DFT results

At the hybrid DFT (HSE06) level, CaGe2PdPt [I-4m2] shows a calculated band gap of 0.00 eV.

According to hybrid DFT (HSE06), CoCrRhSe4 [Cm] (spins up-up-down) has a calculated band gap of 0.00 eV.

At the GLLB-SC level, C10H6Tl2F4N4 [C2/m] (at 2 GPa) shows a calculated band gap of 2.65 eV.

According to PBEsol0, GaInPAs [Ima2] has a calculated band gap of 1.67 eV.

At the rSCAN level, LiSe [Cmce] shows a calculated band gap of 1.44 eV.

According to evGW0@r²SCAN, As4B2GaIn [P1] (+1.5% biaxial strain in the (001) plane) has a calculated band gap of 0.45 eV.

According to GW (G0W0@PBE), CaSe4Sr3 [Pm-3m] has a calculated band gap of 3.44 eV.

According to DFT-PBEsol, Sc3Mn2IrSnGe2 [Amm2] (+1.5% uniaxial strain along [010]) has a calculated band gap of 0.00 eV.

According to DD-PBE0, O6SnSr2Zr [P2_1/c] has a calculated band gap of 6.44 eV.

At the hybrid DFT (HSE06) level, Ir4SiGe [Pmn21] (+1.8% shear strain between [100] and [001]) shows a calculated band gap of 0.00 eV.

According to hybrid DFT (HSE06), tellurium [P3_121] has a calculated band gap of 0.98 eV. In the lab, it shows a band gap of 0.33 eV.

According to r²SCAN+rVV10, CuIn2Ni2Sn [P-6m2] has a calculated band gap of 0.00 eV.

According to rev-vdW-DF2, NbPt2S8Ti [C2/m] has a calculated band gap of 0.00 eV.

At the DFT-PBEsol level, CrN5Ti4 [R-3m] (on the lattice of Hf4CrN5) shows a calculated band gap of 0.00 eV.

At the hybrid DFT (HSE06) level, Hg6Mg2S5Se3 [P3m1] (+2.4% biaxial strain in the (11-20) plane) shows a calculated band gap of 0.24 eV.

According to HSE12s, N3Sc2Ti [I4/mmm] has a calculated band gap of 0.00 eV.

According to r²SCAN+rVV10, rhombohedral bismuth selenide [R-3m] (+1.5% uniaxial strain along [1-100]) has a calculated band gap of 0.64 eV. As measured, unstrained Bi2Se3 (tetradymite, R-3m) has a band gap of 0.27 eV (298 K).

At the HLE17 level, As2GeTe4 [R-3m] (-0.5% biaxial strain in the (0001) plane) shows a calculated band gap of 0.49 eV.

At the r²SCAN-L level, Ag2AuS2 [C2/m] shows a calculated band gap of 0.00 eV.

According to DFT-PBEsol, LiPd3Sr3 [Cmcm] (+3.6% shear strain between [010] and [100]) has a calculated band gap of 0.00 eV.

At the GAM level, CH2As4 [P1] shows a calculated band gap of 0.96 eV.

At the DFT (r2SCAN) level, Br6PdSr [R-3] shows a calculated band gap of 1.00 eV.

According to MN12-L, AgPt5 [P-62m] has a calculated band gap of 0.00 eV.

According to hybrid DFT (HSE06), Ag2GeHgSe4 [Pmn2_1] (+2% biaxial strain in the (001) plane, other dimensions held) has a calculated band gap of 0.54 eV.